First-principles data

Task: estimate the GGA-PBEsol result for HfZrCN [R3m].
Answer: unit-cell parameter a 3.241 Å, lattice constant c 15.89 Å, crystallographic density Dx 10.20 g/cm3, mean nearest-neighbour distance 2.281 Å, shortest center-to-vertex distance in the N coordination polyhedron 2.281 Å and maximum first-shell N–neighbour separation r_max 2.318 Å

Task: estimate the PBEsol+D3(BJ) result for InAlPAs [Pmm2] (-1% uniaxial strain along [100]) (remark: doubtful).
Answer: conduction-band effective mass 0.10 mₑ

Q: What does GGA-PBE give for orthorhombic SiGeO4 [Cmmm] (remark: without LO-TO splitting)?
A: The ω_max(Γ) is 846 cm^-1.

Task: estimate the GGA-PBEsol result for hexagonal HfSi2C3 [P63mc].
Answer: wavenumber of the lowest-lying optical phonon at the Brillouin zone centre (negative if imaginary) -36.36 cm^-1

Q: What does r²SCAN give for trigonal Si2GeSn [P3m1]?
A: The mean atomic volume is 24.2 Å³ per atom.

Q: What does MS2 give for HfZrN2 [P4/mmm]?
A: The mean atomic volume is 11.7 Å³ per atom.

Experiment gives CsCl (Pm-3m) a volume of 35.04 Å³/atom (diffraction).
Task: estimate the GGA-PBE result for α-cesium chloride.
Answer: mean atomic volume 37.1 Å³ per atom

Q: What does r2SCAN+D3(BJ) give for SiH [P-3m1]?
A: The wavenumber of the lowest-lying optical phonon at the Brillouin zone centre (negative if imaginary) is 398.3 cm^-1.

Task: estimate the GGA-PBE result for trigonal InGa3P4 [P3m1].
Answer: crystallographic density Dx 4.186 g/cm3, mean nearest-neighbour distance 2.407 Å, unit-cell parameter a 3.959 Å, lattice constant c 26.18 Å and average nearest-neighbor distance at the 4-coordinate P site 2.436 Å

Task: estimate the r²SCAN result for rhombohedral CdIn4As4Te [R3m].
Answer: mean atomic volume 29.7 Å³ per atom

Task: estimate the PW91 result for Mn2PCl [P3m1] (spins alternating (0001) planes).
Answer: density of states N(E) averaged over approximately EF ± 0.2 eV 0.736 states/eV per atom, average band velocity magnitude at EF 1.653 10⁵ m/s, degree of spin polarisation around EF 4.09 % and largest on-site spin moment 3.395 Bohr magnetons

Task: estimate the GGA-PBE result for orthorhombic CsAuCuCl3 [Ama2] (-1.6% uniaxial strain parallel to [100]).
Answer: unit-cell parameter a 5.838 Å, cell length b 14.07 Å, lattice constant c 9.255 Å, crystallographic density Dx 4.365 g/cm3, mean nearest-neighbour distance 2.547 Å and shortest center-to-vertex distance in the Cu coordination polyhedron 2.265 Å

In experiments on unstrained SrSi2 (I41/amd), the volume is 22.63 Å³/atom (diffraction).
Q: What does PET-OMAD-S (machine-learned potential) give for β-strontium disilicide [I41/amd] (under biaxial strain of +0.75% in the (001) plane)?
A: The mean atomic volume is 22.3 Å³ per atom.

Q: What does GGA-PBEsol give for tetragonal Hf2Au [I4/mmm] (-1.5% uniaxial strain parallel to [100])?
A: The density of states N(E) averaged over approximately EF ± 0.2 eV is 0.355 states/eV per atom, the average band velocity magnitude at EF is 5.089 10⁵ m/s, the strain energy per atom is 1.926 meV/atom and the uniaxial tensile stress (negative in compression) is -2.183 GPa.

Q: What does LAK give for a sheet of AgInI2 (+0.8% uniaxial strain along a shortest lattice vector) (remark: doubtful: the k-points may have missed a band edge, or a crossing of bands)?
A: The conduction-band effective mass is 0.55 mₑ.

Q: What does GGA-PBE give for SnSiO4 [P-6m2]?
A: The mean atomic volume is 22.8 Å³ per atom.